Calculated properties

Compound  Symmetry  Method  Result  experimental value
Cu2SeTe  P-6m2, #187  PET-OMAD-S (machine-learned potential)  wavenumber of the lowest-lying optical phonon at the Brillouin zone centre (negative if imaginary) 94.10 cm⁻¹  -
ThGeO4  I41/a  r2SCAN meta-GGA  wavenumber of the lowest-lying optical phonon at the Brillouin zone centre (negative if imaginary) 111.9 cm⁻¹; mean electronic dielectric constant ε∞ 4.111; mean long-wavelength refractive index 2.028; linear birefringence (e-ray index minus o-ray index) 0.000  ThGeO4 (I41/amd): refractive index = 1.954 (at 589 nm, along c, polarizing microscope)